{"formula": "tetragonal InGaN2", "sg": "#115", "xc": "PBEsol", "remark": "without LO-TO splitting", "top optical phonon [cm-1]": 611}
{"formula": "ZnO", "case": "+0.75% uniaxial strain along [0001]", "xc": "MACE-MPA-0 (machine-learned potential)", "remark": "without LO-TO splitting", "top optical phonon [cm-1]": 503, "experimental value": "unstrained ZnO (P63mc): highest zone-centre phonon 551.7 cm⁻¹ (single crystal, 10 K, inelastic neutron scattering)"}
{"formula": "tetragonal Nb2Si2C3", "sg": "#139", "xc": "r2SCAN", "remark": "without LO-TO splitting", "top optical phonon [cm-1]": 718}
{"formula": "zinc-blende BeSe", "xc": "PBEsol", "remark": "without LO-TO splitting", "top optical phonon [cm-1]": 509, "experimental value": "BeSe (F-43m): highest zone-centre phonon 501 cm⁻¹ (film, Raman scattering)"}
{"formula": "cubic perovskite KVF3", "xc": "PBEsol", "remark": "not the ground state; without LO-TO splitting", "top optical phonon [cm-1]": 469}
{"formula": "rhombohedral KO3Br", "sg": "#160", "case": "+1.2% biaxial strain in the (0001) plane", "xc": "PBEsol", "remark": "without LO-TO splitting", "top optical phonon [cm-1]": 769}
{"formula": "TiLi2Al", "sg": "Fm-3m", "xc": "r2SCAN", "remark": "without LO-TO splitting", "top optical phonon [cm-1]": 478}
{"formula": "BN", "sg": "F-43m", "case": "-3% biaxial strain in the (001) plane", "xc": "GFN1-xTB (tight binding)", "remark": "without LO-TO splitting", "top optical phonon [cm-1]": 1064, "experimental value": "unstrained BN (zinc blende, F-43m): highest zone-centre phonon 1055 cm⁻¹ (UV Raman)"}
{"formula": "trigonal HfTi2C2N", "sg": "#164", "xc": "r2SCAN", "remark": "without LO-TO splitting", "top optical phonon [cm-1]": 674}
{"formula": "Nb2TaC3", "sg": "P-3m1", "xc": "r2SCAN", "remark": "without LO-TO splitting", "top optical phonon [cm-1]": 656}
{"formula": "hexagonal CaCu5", "sg": "#191", "xc": "LDA", "remark": "without LO-TO splitting", "top optical phonon [cm-1]": 282}
{"formula": "half-Heusler NbFeSb", "xc": "r2SCAN", "remark": "without LO-TO splitting", "top optical phonon [cm-1]": 266}
{"formula": "rhombohedral TiVMoC2", "sg": "#160", "xc": "r2SCAN", "remark": "without LO-TO splitting", "top optical phonon [cm-1]": 683}
{"formula": "tetragonal Al2PAs", "sg": "#115", "xc": "PBEsol", "remark": "without LO-TO splitting", "top optical phonon [cm-1]": 437}
{"formula": "hexagonal Ti3Al", "sg": "#194", "case": "at 3 GPa", "xc": "PET-OMAD-S (machine-learned potential)", "remark": "without LO-TO splitting", "top optical phonon [cm-1]": 333}
{"formula": "ZrCu2Zn", "sg": "Fm-3m", "xc": "PBEsol", "remark": "without LO-TO splitting", "top optical phonon [cm-1]": 224}
{"formula": "orthorhombic WMoIrPt", "sg": "#25", "xc": "r2SCAN", "remark": "without LO-TO splitting", "top optical phonon [cm-1]": 208}
{"formula": "AlN", "case": "at 4 GPa", "xc": "PBE", "remark": "without LO-TO splitting", "top optical phonon [cm-1]": 724, "experimental value": "AlN (F-43m): highest zone-centre phonon 646 cm⁻¹ (film, infrared spectroscopic ellipsometry)"}
{"formula": "tetragonal TiTaNbC3", "sg": "#107", "xc": "PBEsol", "remark": "without LO-TO splitting", "top optical phonon [cm-1]": 700}
{"formula": "β-PdCu", "case": "-2% uniaxial strain along [110]", "xc": "MACE-MPA-0 (machine-learned potential)", "remark": "without LO-TO splitting", "top optical phonon [cm-1]": 204}
{"formula": "TiNbN2", "sg": "P-6m2", "xc": "r2SCAN", "remark": "without LO-TO splitting", "top optical phonon [cm-1]": 626}
{"formula": "hexagonal TaNbN2", "sg": "#187", "xc": "PBEsol", "remark": "without LO-TO splitting", "top optical phonon [cm-1]": 617}
{"formula": "AlB2-type ScB2", "case": "+1.6% biaxial strain in the (10-10) plane", "xc": "PBEsol", "remark": "doubtful; without LO-TO splitting", "top optical phonon [cm-1]": 771}
{"formula": "rhombohedral TiTaVC2", "sg": "#160", "xc": "PET-OMAD-S (machine-learned potential)", "remark": "without LO-TO splitting", "top optical phonon [cm-1]": 670}
{"formula": "cubic Ni2AgGe", "sg": "#225", "xc": "PET-OMat-S (machine-learned potential)", "remark": "without LO-TO splitting", "top optical phonon [cm-1]": 212}
{"formula": "TaB", "sg": "Cmcm", "xc": "PBEsol", "remark": "without LO-TO splitting", "top optical phonon [cm-1]": 610}
{"formula": "AgCuAl2", "sg": "P-6m2", "xc": "PBEsol", "remark": "without LO-TO splitting", "top optical phonon [cm-1]": 290}
{"formula": "tetragonal AlPSe4", "sg": "#82", "xc": "PET-OMat-S (machine-learned potential)", "remark": "without LO-TO splitting", "top optical phonon [cm-1]": 410}
{"formula": "cubic diamond (C)", "case": "-2% biaxial strain in the (001) plane", "xc": "PBEsol", "remark": "without LO-TO splitting", "top optical phonon [cm-1]": 1356, "experimental value": "unstrained C (diamond, Fd-3m): highest zone-centre phonon 1332 cm⁻¹ (single crystal, Raman)"}
{"formula": "cubic NbRuSb", "sg": "#216", "case": "on the lattice of NbFeSb", "xc": "PBEsol", "remark": "without LO-TO splitting", "top optical phonon [cm-1]": 290}
{"formula": "α-Ti", "sg": "#194", "case": "-3.6% biaxial strain in the (0001) plane, other dimensions held", "xc": "PET-OMAD-S (machine-learned potential)", "remark": "without LO-TO splitting", "top optical phonon [cm-1]": 250}
{"formula": "RuAgCu2", "sg": "P3m1", "xc": "r2SCAN", "remark": "without LO-TO splitting", "top optical phonon [cm-1]": 241}